DFT results

Within AM05, MnFeTe₂ (space group P3̄m1) is found to have a mean density of states in a window of roughly ±0.2 eV centred on EF of 0.556 states/eV per atom, a spin polarisation near the Fermi level of 15.16 % and a largest atomic spin magnetic moment of 3.399 μ_B.

Within LDA, the (112̄0) surface plane of anti-CdI2-type Ag₂F (5.9 Å thick layer) is found to have a mean density of states in a window of roughly ±0.2 eV centred on EF of 0.176 states/eV per atom.

A (001) film of TaSi2 (about 8 Å thick) was studied in rVV10, where its mean density of states in a window of roughly ±0.2 eV centred on EF equals 0.439 states/eV per atom.

Within PW91, a (110) film of RuNi (parent-cubic {100} orientation, thickness of about 9 Å, with replacement of the outermost ruthenium by aluminum) is found to have a mean density of states in a window of roughly ±0.2 eV centred on EF of 1.049 states/eV per atom.

The (0001) surface plane of Au₂Cu (space group P3̄m1) (13.2 Å thick layer) was studied in PBEsol (remark: doubtful: the k-mesh, or the interpolation on it, may be too coarse), where its mean density of states in a window of roughly ±0.2 eV centred on EF equals 0.290 states/eV per atom.

The (0 0 1) surface plane of MoCo₂B₄ (space group Immm) (12.3 Å thick layer) was studied in r2SCAN, where its mean density of states in a window of roughly ±0.2 eV centred on EF equals 0.363 states/eV per atom.

The (1 1 0) surface plane of HfTaC₂ (space group P4/mmm) (11.3 Å thick layer) was studied in r2SCAN+rVV10, where its mean density of states in a window of roughly ±0.2 eV centred on EF equals 0.294 states/eV per atom.

The (101̄0) surface plane of FeSb (space group P6₃/mmc) (3.4 Å thick layer) was studied in PBE, where its mean density of states in a window of roughly ±0.2 eV centred on EF equals 1.119 states/eV per atom, its spin polarisation near the Fermi level equals -85.29 % and its largest atomic spin magnetic moment equals 2.403 μ_B.

MnAu2 (space group I4/mmm) was studied in optB86b-vdW, where its mean density of states in a window of roughly ±0.2 eV centred on EF equals 0.328 states/eV per atom, its mean Fermi speed equals 7.803 10⁵ m/s, its spin polarisation near the Fermi level equals -4.95 % and its largest atomic spin magnetic moment equals 3.784 μ_B. In the lab, MnAu2 (I4/mmm) shows an ordered moment of 3.6 μB (powder, for Mn, 0 K, neutron diffraction).

A sheet of α-SnO (space group P4/nmm) (5-layer-thick film) was studied in LDA, where its mean density of states in a window of roughly ±0.2 eV centred on EF equals 0.035 states/eV per atom.

Within LDA (VWN), a (0001) film of Co (roughly 14 angstroms thick) is found to have a mean density of states in a window of roughly ±0.2 eV centred on EF of 0.933 states/eV per atom, a spin polarisation near the Fermi level of -64.61 % and a largest atomic spin magnetic moment of 1.736 μ_B.

Within PBE, Fe₄CoNi₂ (space group R3̄m) is found to have a mean density of states in a window of roughly ±0.2 eV centred on EF of 1.136 states/eV per atom, a spin polarisation near the Fermi level of -72.72 % and a largest atomic spin magnetic moment of 2.755 μ_B.

AgCuIn₄ (space group I422) was studied in PBEsol, where its mean density of states in a window of roughly ±0.2 eV centred on EF equals 0.387 states/eV per atom.

TaMo₂ (space group Fmmm) was studied in PBEsol, where its mean density of states in a window of roughly ±0.2 eV centred on EF equals 0.506 states/eV per atom and its mean Fermi speed equals 7.807 10⁵ m/s.

Within PBE, the (112̄0) surface plane of CoAg (space group R3̄m) (5.4 Å thick layer) is found to have a mean density of states in a window of roughly ±0.2 eV centred on EF of 1.249 states/eV per atom, a spin polarisation near the Fermi level of -72.07 % and a largest atomic spin magnetic moment of 1.891 μ_B.

Within PBEsol, Cu₂Al₃ (space group Immm) is found to have a mean density of states in a window of roughly ±0.2 eV centred on EF of 0.350 states/eV per atom.